DFT results

| formula | symmetry | system | method | remark | result | lab value |
|---|---|---|---|---|---|---|
| 1T-VS2 | P-3m1 | on the lattice of CrS2 | PBE | doubtful | density of states within about 0.2 eV of the Fermi level 0.439 states/eV per atom; spin polarisation near the Fermi level 79.34 % | - |
| ScIn$_{2}$GaO$_{6}$ | No. 146 | - | HSE06 | - | computed band gap 3.70 eV | - |
| Ba$_{3}$ZrTi$_{2}$O$_{9}$ | No. 25 | - | PBE | - | computed smallest direct gap 2.563 eV | - |
| Pb2SSe | P3m1 | - | PBE | - | formation energy -0.45 eV/atom | - |
| Hf2NbMoC4 | R3m | - | PET-OMat-S (machine-learned potential) | - | lowest optical phonon at the zone centre (negative if imaginary) 99.37 cm⁻¹ | - |
| hexagonal Ge2Sb2Te5 | P-3m1 | - | HSEsol | - | computed smallest direct gap 0.635 eV | optical gap = 0.5 eV (hexagonal) |
| Y$_{5}$Ni$_{2}$Bi | No. 140 | - | PBE | - | lattice constant a 7.708 Å; lattice constant c 13.54 Å | - |
| dibismuth tritelluride | No. 166 | - | PBE+D3(BJ) | - | computed band gap 0.25 eV | band gap = 0.15 eV (300 K) |
| Ge$_{9}$Si$_{5}$ | No. 160 | (0001) in-plane biaxial strain of +0.8% | MACE-MPA-0 (machine-learned potential) | - | volume 22.5 Å³/atom | - |
| TiNi$_{3}$GeSi$_{3}$ | No. 6 | (001) in-plane biaxial strain of +3% | PET-OMat-S (machine-learned potential) | doubtful: it relaxed to a cell whose proportions differ from the given one's by over 8% | energy relative to the unstrained cell 7.433 meV/atom; mean in-plane stress, positive in tension 2.598 GPa | - |
| SnSiO$_{4}$ | No. 65 | +1.8% shear deformation between [100] and [001] | HSE06@PBE | - | computed smallest direct gap 3.659 eV | - |
| GeSiN$_{2}$O | No. 8 | - | PBEsol | - | energy relative to the P21 order 0.715 meV/atom | - |
| WMoS$_{4}$ | - | nanosheet | PBE | - | ionization energy 5.81 eV | - |
| Ba2YBiO6 | Fm-3m | on the lattice of Ba2YNbO6 | r²SCAN | - | Poisson's ratio (Hill average) 0.275; longitudinal speed of sound in a polycrystal 6.165 km/s; transverse speed of sound in a polycrystal 3.436 km/s; elastic Debye temperature 460.5 K | - |
| SrHgBr3 | R3c | - | PET-MAD-S 1.6 (machine-learned potential) | - | shear modulus (Hill average) 6.40 GPa; Young's modulus (Hill average) 17.72 GPa; elastic constant C11 31.24 GPa; elastic constant C12 21.80 GPa; elastic constant C13 22.60 GPa; elastic constant C33 33.44 GPa | - |
| Sn$_{2}$CSi | No. 115 | - | TPSS | doubtful | density of states within about 0.2 eV of the Fermi level 0.104 states/eV per atom | - |
| InTe | R3m | at 1.5 GPa | PBE+D3(BJ) | - | volume 33.0 Å³/atom | InTe (Fm-3m) at ambient pressure: volume = 29.22 Å³/atom (diffraction) |
| zincblende boron monophosphide | No. 216 | (111) in-plane biaxial strain of -3% | GFN1-xTB (tight binding) | - | volume 11.4 Å³/atom | unstrained BP (F-43m): volume = 11.77 Å³/atom (diffraction) |
| RuCoNi$_{2}$Al$_{4}$ | No. 166 | (0001) in-plane biaxial strain of -0.8% | PET-OMat-S (machine-learned potential) | - | energy relative to the unstrained cell 1.827 meV/atom; mean in-plane stress, positive in tension -2.993 GPa | - |
| TaVN2 | P3m1 | -3% uniaxial strain along [0001] | WC | - | computed band gap 0.00 eV | - |
| Ga$_{6}$InAlN$_{8}$ | No. 111 | +1% equibiaxial strain in (001), other strain components zero | HSE06@PBE | - | computed smallest direct gap 2.649 eV | - |
| TaNbP$_{2}$ | No. 44 | +1% [010] uniaxial strain | PBEsol | - | lowest optical phonon at the zone centre (negative if imaginary) 159.4 cm⁻¹ | - |
| 6H-carborundum | No. 186 | P63mc symmetry prior to optimization | PBE | - | density 3.175 g/cm³; mean distance to the nearest neighbour 1.894 Å; lattice constant a 3.094 Å; lattice constant c 15.18 Å; shortest distance from Si to another atom 1.893 Å | density = 3.2 g/cm³ (α (6H)), a = 3.08, c = 15.11 Å (α, hexagonal, 300 K) |
| molybdenum(IV) telluride | - | nanosheet | r²SCAN | - | density of states within about 0.2 eV of the Fermi level 0.187 states/eV per atom | - |